Simulation summary

crystal & space group & case & functional & volume [Å³/atom] & expt. \\
\hline
Al$_{3}$InPAs$_{3}$ & Pmm2 & -2.4% [001] uniaxial strain & hybrid DFT (HSE06) & 23 & - \\
GeS$_{2}$ & P4$_{2}$/nmc & - & rVV10 & 23 & GeS2 (I-42d): volume 22.88 Å³/atom (diffraction) \\